DFT results

Cd2ZnSe3 (P3m1); r2SCAN; softest optical mode frequency at q = 0 (negative if unstable): 31.13 cm⁻¹; mean κ_lat (T = 300 K): 4.922 W/m·K; lattice thermal conductivity perpendicular to the c axis at 300 K: 4.845 W/m·K; lattice thermal conductivity parallel to c (300 K): 5.075 W/m·K; isotopically pure lattice thermal conductivity κ_pure at 300 K, averaged over x, y and z: 5.033 W/m·K [measured: Cd2ZnSe3 (alloy, P63mc): thermal conductivity = 2.449 W/(m K) (295 K, photopyroelectric diffusivity and effusivity)]